Task: estimate the PET-OMat-S (machine-learned potential) result for Ge6S3Se2Te [P3m1].
Answer: ΔHf -0.2 eV per atom

Task: estimate the HSEsol result for Al2Ga2SbAs3 [Cmm2].
Answer: calculated electronic band gap 1.0 eV

Task: estimate the PET-MAD-S 1.6 (machine-learned potential) result for RuRhAl2 [P4/mmm].
Answer: K0 198 GPa

Q: What does PET-OMat-S (machine-learned potential) give for cubic Cs2PtH6 [Fm-3m]?
A: The V/N is 21 A^3/atom.

Task: estimate the r2SCAN result for a (100) film of InGaAs2 (t_film ≈ 12 Å, surface ∥ parent {11-20}_hex, Sb replacing the outermost As).
Answer: electron affinity (EA) 3.8 eV

Q: What does PBEsol give for trigonal WNbS3Te [P3m1] (remark: doubtful)?
A: The DOS near EF (about ±0.4 eV) is 0.481 states/eV per atom.

Q: What does PBEsol give for orthorhombic Zn3S2Se(100) surface [Imm2] (3.9 Å thick film)?
A: The ionization potential is 6.0 eV.

Task: estimate the r2SCAN result for Vac_Cl (q = 0) in K2PtCl6-type Rb2WCl6 (36-atom simulation cell).
Answer: mean outward NN displacement Δr around the defect 0.326 angstrom and largest host-atom relaxation distance 0.326 angstrom

Task: estimate the PBE result for thiospinel CuRh2S4.
Answer: ΔHf -0.5 eV per atom

Q: What does r2SCAN give for Vac_Sn (q = 0) in orthorhombic SrSnS3 [Pnma] (40-atom simulation cell)?
A: The mean outward NN displacement Δr around the defect is 0.222 angstrom and the largest host-atom relaxation distance is 1.089 angstrom.

Task: estimate the SevenNet-l3i5 (machine-learned potential) result for GaAl2 [C2/m].
Answer: ΔHf 0.0 eV per atom

Task: estimate the PBEsol result for monoclinic Sn2GeSi9 [Cm] (remark: doubtful).
Answer: relative permittivity εr (electronic contribution, averaged over directions) 14.95 and polarization-averaged long-wavelength refractive index 3.867

Task: estimate the LDA result for a neutral Y vacancy in BiYO2Te [I4mm] (25-atom cell, from the pure elements).
Answer: defect formation enthalpy ΔHf 8.8 eV

Q: What does r2SCAN give for monoclinic Al2Se3(010) surface [Cc] (6.7 Å thick film)?
A: The ionization potential is 6.2 eV.

Task: estimate the r2SCAN result for rhombohedral Pd4SiGe3 [R3] (remark: doubtful: it includes the strain energy of another functional's geometry).
Answer: mixing energy relative to PdSi and PdGe in the P213 structure 5.570 meV/atom

Task: estimate the PBE+D3(BJ) result for a sheet of As4P3I3 [Cm] (2 layers) (remark: doubtful).
Answer: electron work function 4.8 eV

Task: estimate the revPBE result for a (100) film of TaGa3 (≈10 Å thick, Ga → Cd substitution at the outermost Ga sites).
Answer: DOS near EF (about ±0.2 eV) 0.603 states/eV per atom

Task: estimate the PBE result for tetragonal CoPtAl2(110) surface [P4/mmm] (8.5 Å thick film).
Answer: net magnetic moment μ 0.0 μ_B/atom

Task: estimate the PBE+D3 result for Sb_Si (site 3 of 3) in monoclinic SiO2 [C2] (1-in-8 replacement).
Answer: calculated widest gap in the density of states around EF 2.972 eV and calculated gap between the highest occupied and lowest unoccupied levels 0.590 eV
In the lab, undoped SiO2 (phase not stated) shows a band gap of 8.95 eV.

Q: What does r2SCAN give for monoclinic YLu3O3S3 [Pm] (remark: doubtful: it includes the strain energy of another functional's geometry)?
A: The mixing energy relative to Y4O3S3 and Lu4O3S3 in the Pm structure is -0.505 meV/atom.

Q: What does PBEsol give for Sb_Si in orthorhombic MnSiN2 [Pna21] (1-in-8 replacement)?
A: The net spin magnetisation per cell is 1 μ_B and the highest spin moment of any atom is 3.468 μ_B.

Task: estimate the PBE result for Si_C in cubic Ge7C [P-43m] (1-in-4 replacement).
Answer: energy of substitution -2.6 eV

Task: estimate the PBE+D3(BJ) result for trigonal Pd3P2S8 [P-3m1].
Answer: lattice constant a 6.790 angstrom, c 7.257 angstrom, D_calc 3.654 g cm⁻³, mean distance to the closest neighbouring atom 2.111 angstrom and average layer-to-layer distance 7.257 angstrom
When it is measured, a = 6.836, c = 7.239 Å (diffraction).

Q: What does WC give for fcc Ti?
A: The V/N is 17 A^3/atom.
Measurements on Ti (P63/mmc) find a volume of 17.66 Å³/atom (diffraction).